First-principles data

Q: What does GGA-PBEsol give for In3GaAl2Sb6 (P-4m2) (remark: doubtful: the gap is so narrow that the bands may be inverted)?
A: The hole effective mass (harmonic mean over directions) is 0.045 m_e.

Task: estimate the r²SCAN result for rhombohedral ScZnAlO4 (R3m) (remark: doubtful).
Answer: hole effective mass (harmonic mean over directions) 1.822 m_e

Task: estimate the GGA-PBEsol result for monoclinic BaHfN2O8 (C2/m) (remark: doubtful).
Answer: hole effective mass (harmonic mean over directions) 3.226 m_e

Q: What does mTASK give for trigonal TiSi5C6 (P3m1)?
A: The hole effective mass (harmonic mean over directions) is 0.793 m_e.

Task: estimate the GGA-PBEsol result for MgZnIn4O8 (R3m) (remark: doubtful).
Answer: hole effective mass (harmonic mean over directions) 1.454 m_e

Q: What does r²SCAN give for rhombohedral BeHg2Zn2Te5 (R3m)?
A: The hole effective mass (harmonic mean over directions) is 0.172 m_e.

Q: What does r2SCAN+D4 give for orthorhombic SrZn2O3 (Immm)?
A: The hole effective mass (harmonic mean over directions) is 1.036 m_e.

Q: What does WC give for Au2AlGaS4 (I-4)?
A: The hole effective mass (harmonic mean over directions) is 0.273 m_e.

Q: What does AM05+SOC give for hexagonal AgCuCo2O4 (P-6m2) (remark: doubtful: the gap is so narrow that the bands may be inverted)?
A: The hole effective mass (harmonic mean over directions) is 3.784 m_e.

Task: estimate the GGA-PBEsol result for In4GaP5 (I-4).
Answer: hole effective mass (harmonic mean over directions) 0.137 m_e, G_Hill 35.50 GPa, Young's modulus E in the Hill approximation 91.10 GPa, stiffness matrix element C11 109.5 GPa and stiffness matrix element C12 45.81 GPa

Task: estimate the GGA-PBEsol result for monoclinic LiCu3O2 (P2).
Answer: hole effective mass (harmonic mean over directions) 0.578 m_e, G_Hill 9.86 GPa, Young's modulus E in the Hill approximation 28.54 GPa, polycrystalline Poisson's ratio ν (Hill average) 0.447 and polycrystalline P-wave velocity 4.470 km s⁻¹

Q: What does HSE give for monoclinic Ba3Sr2SnS6 (C2) (remark: doubtful)?
A: The hole effective mass (harmonic mean over directions) is 1.257 m_e.

Q: What does PBEsol+D3 give for NH4At (Imm2)?
A: The hole effective mass (harmonic mean over directions) is 1.385 m_e.

Q: What does r²SCAN give for rhombohedral NaYIn2Cl6 (R3) (remark: doubtful)?
A: The hole effective mass (harmonic mean over directions) is 2.076 m_e.

Q: What does r2SCAN+D3(BJ)-ATM give for monoclinic NaAgAu2Se2 (C2/m)?
A: The hole effective mass (harmonic mean over directions) is 0.567 m_e.

Q: What does r²SCAN give for MgGa2Se2Te2 (C2)?
A: The hole effective mass (harmonic mean over directions) is 0.360 m_e and the highest phonon frequency at q = 0 for the cell used in the calculation is 267.4 1/cm.

Q: What does WC give for trigonal BaNiZnBr6 (P312) (remark: doubtful)?
A: The hole effective mass (harmonic mean over directions) is 1.992 m_e.

Task: estimate the r2SCAN+D3(BJ)-ATM result for monoclinic Cd3Zn3S2Te4 (Cm).
Answer: hole effective mass (harmonic mean over directions) 0.274 m_e

Q: What does r²SCAN give for orthorhombic lithium tetraselenophosphate (Pmn2_1)?
A: The hole effective mass (harmonic mean over directions) is 1.167 m_e.

Task: estimate the r2SCAN+D3(BJ) result for BaB2GeO6 (R-3) (remark: doubtful).
Answer: hole effective mass (harmonic mean over directions) 2.226 m_e

Task: estimate the r²SCAN result for rhombohedral KAlC2O6 (R-3) (remark: doubtful).
Answer: hole effective mass (harmonic mean over directions) 4.123 m_e

Task: estimate the MS0 result for rhombohedral PdSnF6 (R-3m).
Answer: hole effective mass (harmonic mean over directions) 1.926 m_e

Measurements on NaLa2RuO6 (monoclinic double perovskite, P21/c) find an ordered moment of 1.87 μB (for Ru, 4 K, neutron powder diffraction).
Task: estimate the r²SCAN result for monoclinic NaLa2RuO6 (C2/m) (remark: not the ground state).
Answer: hole effective mass (harmonic mean over directions) 2.253 m_e and max. atomic spin moment ms 1.784 μB

Task: estimate the GGA-PBEsol result for rhombohedral BaMgTe2 (R3m).
Answer: hole effective mass (harmonic mean over directions) 0.262 m_e, G_Hill 19.50 GPa, Young's modulus E in the Hill approximation 50.09 GPa, stiffness matrix element C11 57.59 GPa and stiffness matrix element C12 29.05 GPa

Task: estimate the r2SCAN-L result for monoclinic CsRbK2Au2Sb2 (Pm) (remark: doubtful).
Answer: hole effective mass (harmonic mean over directions) 1.520 m_e

Q: What does HSE06+D3(BJ) give for monoclinic InAlGa2TeSe3 (Cm)?
A: The hole effective mass (harmonic mean over directions) is 0.289 m_e, the G_Hill is 20.36 GPa, the Young's modulus E in the Hill approximation is 50.61 GPa, the highest phonon frequency at q = 0 for the cell used in the calculation is 390.3 1/cm, the formation energy referenced to the Cm phases of InGa3TeSe3 and InAl3TeSe3 is -3.090 meV per atom and the polycrystalline Poisson's ratio ν (Hill average) is 0.243.

Q: What does GGA-PBEsol give for trigonal NaRbTa2S4 (P-3m1)?
A: The hole effective mass (harmonic mean over directions) is 0.464 m_e, the G_Hill is 53.38 GPa, the Young's modulus E in the Hill approximation is 131.9 GPa, the stiffness matrix element C11 is 166.6 GPa and the stiffness matrix element C12 is 51.13 GPa.

Q: What does r²SCAN give for rhombohedral Sr2AgAs (R-3m)?
A: The hole effective mass (harmonic mean over directions) is 1.461 m_e.

Task: estimate the r²SCAN result for rhombohedral LuCuOS (R-3m).
Answer: hole effective mass (harmonic mean over directions) 0.852 m_e

Task: estimate the r²SCAN result for Mg7HgO8 (Pmmm) (remark: doubtful).
Answer: hole effective mass (harmonic mean over directions) 0.924 m_e

Q: What does r2SCAN+rVV10 give for tetragonal Ag2ZnSiTe4 (I-4)?
A: The hole effective mass (harmonic mean over directions) is 0.236 m_e.

Task: estimate the GGA-PBEsol result for monoclinic Cu2ZnSiSTe3 (Cm) (remark: doubtful: the gap is so narrow that the bands may be inverted).
Answer: hole effective mass (harmonic mean over directions) 0.193 m_e